Calculated properties

When BaNi2Fe8O13(TeO3)2 in R3 is calculated with r2SCAN+U+rVV10, the bulk modulus is 75 GPa.

When the sodium calcium manganese telluride NaCa6Mn7Te14 in P-3, trigonal is calculated with r2SCAN meta-GGA, the shear modulus is 21 GPa and the Young's modulus E is 55 GPa.

When marcasite-type RuN2 is calculated with r2SCAN meta-GGA, the bulk modulus is 311 GPa. In the lab, it shows a bulk modulus of 330 GPa (equation of state).

We ran r2SCAN meta-GGA on MoTa2Si2N6 in P63/mmc, hexagonal and found that its volume per atom is 10.6 A^3/atom.

We ran HSE06 hybrid DFT on VMoO5 in Pmn21 and found that its calculated energy gap is 1.58 eV. As measured, VMoO5 (P4/n) has a band gap of 1.6 eV (photoacoustic spectroscopy).

We ran r2SCAN meta-GGA on the Mg-Ti compound Mg2Ti3 in I4/mmm, tetragonal and found that its formation energy is 0.05 eV per atom.

When the Ca-Mn-Pd compound CaMn3Pd2 in P6/mmm, hexagonal is calculated with r2SCAN meta-GGA, the volume per atom is 18.5 A^3/atom.

We ran r2SCAN meta-GGA on STAS (TaAl3Sr3Si2O14) and found that its magnetic moment is 0.00 μ_B/atom.

When the cobalt boride Co9B in Cmcm, orthorhombic is calculated with r2SCAN meta-GGA, the volume per atom is 10.4 A^3/atom.

When KCuMoO5H in Pnma, orthorhombic is calculated with a study of an altermagnet's splitting in HSE06 (with r2SCAN's k-mesh correction) (remark: from a coarse k-mesh), the HSE06-calculated average altermagnetic (AM) splitting of opposite-spin bands is 0.007 eV.

We ran r2SCAN meta-GGA on NbTa2Zr6C2N7 in P63mc, hexagonal and found that its mass per unit volume is 8.89 g/cm3, its signed distance to the hull of all other phases (positive above) is 41 meV per atom, its E_coh is 7.41 eV per atom and its DOS(E_F) is 0.23 per eV per atom.

When the manganese niobium telluride MnNb4Te4 in Ibam, orthorhombic is calculated with r2SCAN+rVV10, the formation energy is -0.48 eV per atom.

When bridgmanite (MgSiO3) is calculated with DD-RSH-CAM, the calculated energy gap is 9.87 eV. Measurements on MgSiO3 (enstatite, Pbca) find a band gap of 8.8 eV (300 K, normal-incidence specular reflectance).

When the titanium gold arsenide Ti2Au5As2 in Cm, monoclinic is calculated with r2SCAN+rVV10, the mass per unit volume is 12.92 g/cm3, the signed distance to the hull of all other phases (positive above) is 50 meV per atom, the E_coh is 4.32 eV per atom and the DOS(E_F) is 0.44 per eV per atom.

We ran r2SCAN meta-GGA on the Y-Ni compound Y5Ni2 in C2/c, monoclinic and found that its bulk modulus is 55 GPa.

When VMgCuCaSe4 in P1, triclinic is calculated with r2SCAN meta-GGA, the mass per unit volume is 4.83 g/cm3, the signed distance to the hull of all other phases (positive above) is 92 meV per atom and the E_coh is 4.04 eV per atom.

When Mg3V4P6O24 in P-1, triclinic is calculated with r2SCAN+U, the calculated energy gap is 1.69 eV.

When the barium lanthanum manganese oxide BaLa2MnO6 in Cmcm, orthorhombic is calculated with r2SCAN+U, the magnetic energy difference ΔE = E_other − E_FM (lowest-energy other order) is -44 meV per magnetic atom.

We ran DFT (PBEsol) on the (110) surface of chalcopyrite ZnSnN2 in I-42d and found that its surface energy per unit area is 1.61 J/m².

We ran r2SCAN meta-GGA on the yttrium titanium nitride Y2TiN2 in Cm, monoclinic (remark: the magnetic order is undecided) and found that its largest atomic magnetic moment is 0.68 Bohr magnetons, its saturation magnetization is 0.03 T, its magnitude of the spin polarization at the Fermi level is 3 % and its magnetic energy difference ΔE = E_other − E_FM (lowest-energy other order) is -1 meV per magnetic atom.

When YTi4Mn2 in I4/mmm is calculated with r2SCAN meta-GGA, the mass per unit volume is 4.98 g/cm3, the signed distance to the hull of all other phases (positive above) is 86 meV per atom, the E_coh is 4.17 eV per atom and the DOS(E_F) is 0.62 per eV per atom.

When Os4CoTa2ScB2 in P4/mbm, tetragonal is calculated with r2SCAN meta-GGA, the mass per unit volume is 15.88 g/cm3, the E_coh is 7.42 eV per atom and the DOS(E_F) is 0.214 per eV per atom.

We ran r2SCAN meta-GGA on the zinc zirconium oxide ZnZrO3 in C2/m, monoclinic and found that its magnetic moment is 0.00 μ_B/atom.

When the scandium sulfide Sc2S3 in R-3, rhombohedral (compare: structure) is calculated with LDA against the same structure relaxed again, the ΔE (LDA) relative to the lower-lying structure reported for this attempt is 32 meV per atom.

We ran r2SCAN meta-GGA on the vanadium silicide V4Si in R-3, rhombohedral and found that its calculated energy gap is 0.00 eV.

We ran r2SCAN+U on Os2Fe2LaSr2NaO12 in P4/mmm, tetragonal and found that its bulk modulus is 185 GPa.

When the Mg-Mn-Pd compound MgMn2Pd3 in P2/m, monoclinic is calculated with r2SCAN meta-GGA, the volume per atom is 15.0 A^3/atom.

When La2WO5(O2) in C2/c is calculated with r2SCAN+rVV10, the volume per atom is 14.1 A^3/atom.

We ran the RPA on two polymorphs on CrVO4-type VInO4 and found that its RPA correction to ΔE relative to the starting polymorph is 0.0 meV per atom and its energy above the starting polymorph (RPA) is 0.0 meV per atom.

We ran r2SCAN+rVV10 on SnMo6S8 in R-3 and found that its shear modulus is 14 GPa and its Young's modulus E is 38 GPa.

When TaPdBO6 in P21/c, monoclinic is calculated with r2SCAN meta-GGA, the mass per unit volume is 6.91 g/cm3, the signed distance to the hull of all other phases (positive above) is 90 meV per atom and the E_coh is 5.93 eV per atom.

When the zinc nickel sulfide Zn3NiS5 in Pmn21, orthorhombic is calculated with r2SCAN+rVV10, the volume per atom is 18.3 A^3/atom.